Simulation summary

- rock-salt HfN (space group Fm-3m): r²SCAN volume 11.5 Å³ per atom [experimental value: volume 11.53 Å³/atom (diffraction)]
- vacancy-ordered double perovskite Rb2TiCl6 (space group Fm-3m): PET-MAD-S 1.6 (machine-learned potential) volume 27.9 Å³ per atom [experimental value: volume 27.13 Å³/atom (diffraction)]
- B20 NiSi (space group P213): AM05 volume 11.1 Å³ per atom [experimental value: NiSi (Pnma): volume 12.15 Å³/atom (diffraction)]
- ScBN2 (space group P-6m2): LDA volume 12.7 Å³ per atom
- Sn2SiGeO8 (space group Immm), -1.5% biaxial strain in the (001) plane: GGA-PBEsol volume 10.1 Å³ per atom
- Ag2S (silver(I) sulfide) (space group Cmcm): RPBE volume 23.0 Å³ per atom [experimental value: Ag2S (P21/c): volume 17.97 Å³/atom (diffraction)]
- CaCu2O2 (space group I41/amd), at 20 GPa: GGA-PBE volume 11.3 Å³ per atom
- Mg3Cu5S7Se (space group P3m1): MACE-MPA-0 (machine-learned potential) volume 20.4 Å³ per atom
- SnPtS2Se2 (space group P3m1): PBE+D3(BJ) volume 21.9 Å³ per atom
- ordered LiTa0.5Nb0.5S3 (space group R-3): SevenNet-l3i5 (machine-learned potential) volume 19.1 Å³ per atom
- GeSb2Te4 (GST-124) (space group I-4m2): GGA-PBE volume 32.4 Å³ per atom
- Ag3Cu2NiSn2 (space group Pmm2), -0.5% biaxial strain in the (010) plane: PET-OMat-S (machine-learned potential) volume 16.7 Å³ per atom